Calculated properties

Ni₂₀B₆Sn₃ in Fm-3m, #225, ε = +3% along [111], all other strain components zero | PET-OMat-S (machine-learned potential) | total energy per atom referenced to zero strain 8.430 meV per atom | σ_uniaxial (tensile > 0) 8.216 GPa
ZrWO₅ in Pmm2, #25 | PBEsol | calculated bandgap 1.2 eV
CsRbClI in P4mm, -3.6% biaxial strain in the (001) plane | PBEsol | volume per atom 46 Å³/atom
ordered Sc₀.₅Ga₀.₅N in P3m1, #156 | PBEsol | volume per atom 13 Å³/atom
parkerite-type Pd₃Bi₂Se₂, +2% (100) biaxial strain | rVV10 | calculated bandgap 0.0 eV; vs lab value: unstrained Pd3Bi2Se2 (C2/m): band gap 0 eV (a metal, no gap)
Sr2TiBiO6 in P4/mmm, on the lattice of Sr2TiNbO6 | r2SCAN | density of electronic states g(E) within roughly 0.2 eV on either side of the Fermi level 0.075 states/eV per atom
ordered Mg₀.₅Zn₀.₅O in P3m1, #156, -3.6% biaxial strain in (0001), no Poisson relaxation | PBEsol | electron effective mass m* 0.28 mₑ
tungsten(VI) sulfide in P2₁/c, #14 | PBEsol | enthalpy of formation -0.4 eV atom⁻¹